Formula	Symmetry	Case	measured	Theory	Remark	Result
Cs2CoAuF6	I4/mmm	-	-	r²SCAN+U	-	volume per atom 18.3 Å³ per atom
RbAu5	P6/mmm	-	-	r²SCAN	-	bulk modulus 87 GPa
CaGeF6	Pna21	-	-	r²SCAN	-	volumetric mass density 3.51 g cm⁻³; energy relative to competing phases 22 meV per atom; cohesive energy per atom 4.68 eV atom⁻¹
zircon-type yttrium chromate(V)	-	-	-	r²SCAN	-	maximum magnetic moment on an individual atom 0.80 Bohr magnetons; μ_0M_s 0.15 T; Fermi-level spin polarization magnitude 100 %; E(lowest non-FM order) − E(FM) 18 meV per magnetic atom
RbMn2CuSb2	I4/mmm	-	-	r²SCAN+rVV10	-	magnetic moment 0.00 Bohr magnetons per atom
SrLu2O2F4	Aea2	-	-	HSE06	-	calculated smallest direct band-gap energy E_g,dir 6.62 eV
Bi2HgF8	R-3m	-	-	PBEsol	-	heat of formation -2.12 eV atom⁻¹
Ru2NbO6	P42/mnm	double counting: following, kelvin: 600	-	PBEsol+DMFT at 600 K	-	share of the density of states projected onto magnetic ions at the poorer gap edge in dynamical mean-field theory (0 if there is no gap or a wide band sets it) 0.0 %
BaSi2S5	P31m	-	-	r²SCAN	-	heat of formation -1.24 eV atom⁻¹
Lu2MnCrO7	Imma	-	-	r²SCAN+U	-	volumetric mass density 7.96 g cm⁻³; energy relative to competing phases 14 meV per atom
BaNi2(AsO4)2	R-3	-	-	G0W0 from r²SCAN	-	smallest same-spin direct gap from G0W0 on top of r²SCAN 4.74 eV; CBM exchange splitting ΔE_ex (G₀W₀/r²SCAN) 0.00 eV; QP gap E_g from r2SCAN-based G0W0 4.61 eV; quasiparticle spin splitting of the VB edge in r²SCAN-based G_0W_0 0.00 eV
copper(I) tetraiodomercurate(II) (Cu2HgI4)	I-4	-	-	r²SCAN	-	heat of formation -0.28 eV atom⁻¹
manganese oxyhydroxide (MnO(OH))	Cc	-	-	r²SCAN+U+rVV10	the magnetic order is undecided	maximum magnetic moment on an individual atom 3.41 Bohr magnetons; E(lowest non-FM order) − E(FM) -0.4 meV per magnetic atom
ScNiP	P63/mmc	-	-	LDA	-	volumetric mass density 5.33 g cm⁻³; DOS at E_F 0.47 per eV per atom
LiLaSnP2	I-4m2	-	-	r²SCAN	-	heat of formation -0.76 eV atom⁻¹
LiTlCu2O4	P42/mmc	-	-	r²SCAN	-	heat of formation -0.91 eV atom⁻¹
indium fluoride (InF3)	R-3c	-	-	HSE06	-	magnetic moment 0.00 Bohr magnetons per atom
Zr2Mn3Co3Ir2	R-3m	-	-	r²SCAN	-	volume per atom 14.6 Å³ per atom
Sillén X1 phase BaBiO2Br	-	-	-	vdW-DF3-opt2	-	heat of formation -2.09 eV atom⁻¹
Pb3La2Br12	P-3	-	-	PBE	-	volumetric mass density 5.70 g cm⁻³; energy relative to competing phases 35 meV per atom; cohesive energy per atom 3.40 eV atom⁻¹
double perovskite Sr2CrNbO6	-	-	-	r²SCAN	-	magnetic moment 0.00 Bohr magnetons per atom
K2Tc2F11	I4/mmm	-	-	r²SCAN	the magnetic order is undecided	magnetic moment 0.00 Bohr magnetons per atom
luzonite (Cu3AsS4)	-	-	Cu3AsS4 (phase not stated): formation enthalpy = -172.2 kJ/mol (298 K, EMF)	r²SCAN+rVV10	-	heat of formation -0.29 eV atom⁻¹
sodium tetrathiotantalate (Na3TaS4)	P-421c	-	-	G0W0 with the Bethe-Salpeter equation (from r²SCAN)	-	calculated E_g^opt (G0W0+BSE) 3.26 eV; lowest G₀W₀-BSE excitation energy at Q = 0 3.26 eV; calculated electron–hole binding energy counted in the optical gap E_opt 0.62 eV
RbSnF3	P63mc	-	RbSnF3 (P21/c): volume = 20.64 Å³/atom (296 K, diffraction)	HSE06	-	volume per atom 29.1 Å³ per atom
Rb2TiSb2S6	P-3	-	-	r²SCAN+rVV10	-	volume per atom 27.0 Å³ per atom
LuYTa2O8	C2	-	-	PBE0	-	heat of formation -3.39 eV atom⁻¹
gadolinium tetraboride (GdB4)	P4/mbm	-	ordered moment = 7.14 μB (single crystal, for Gd, low temperature, 11B-enriched, spherical neutron polarimetry)	r²SCAN	-	maximum magnetic moment on an individual atom 6.99 Bohr magnetons; μ_0M_s 0.00 T; Fermi-level spin polarization magnitude 0.0 %; E(lowest non-FM order) − E(FM) -20 meV per magnetic atom
Au3IBr	Cmcm	-	-	r²SCAN	-	magnetic moment 0.00 Bohr magnetons per atom
Na3W4O13	I4/mmm	no spin	-	r²SCAN+U	-	volumetric mass density 6.94 g cm⁻³; DOS at E_F 0.058 per eV per atom
Ba3Sb2B2Se8	C2/m	-	-	r²SCAN+rVV10	-	calculated smallest direct band-gap energy E_g,dir 1.25 eV
ordered Cs0.5K0.25Li0.25Br	I-42m	-	-	r²SCAN+rVV10	-	magnetic moment 0.00 Bohr magnetons per atom